In experiments on SnO2 (P42/mnm), the volume is 11.91 Å³/atom (diffraction). According to PBE, scrutinyite-type SnO2 has an atomic volume of 12.3 Å³ per atom.
Experimentally, NiTe2 (P-3m1) has a volume of 22.94 Å³/atom (diffraction). According to SevenNet-l3i5 (machine-learned potential), 1T-NiTe2 (space group P-3m1) has an atomic volume of 23.1 Å³ per atom.
At the PET-OMAD-S (machine-learned potential) level, rhombohedral Cs2ClBr (space group R-3m) shows an atomic volume of 43.6 Å³ per atom.
At the r2SCAN level, monoclinic Zn2SnSiN4 (space group Pc) shows an atomic volume of 11.8 Å³ per atom.
According to PET-OMat-S+D3(BJ) (machine-learned potential), trigonal Ga4TeSe2S (space group P3m1) has an atomic volume of 25.0 Å³ per atom.
At the PBEsol level, monoclinic HfTiO4 (space group P21/m) shows an atomic volume of 18.4 Å³ per atom.
At the PBE level, tetragonal Ti2NiPtSi2 (space group P-4m2) shows an atomic volume of 15.8 Å³ per atom.
According to r2SCAN, YSc3Cu4 (space group Im-3m) has an atomic volume of 17.9 Å³ per atom.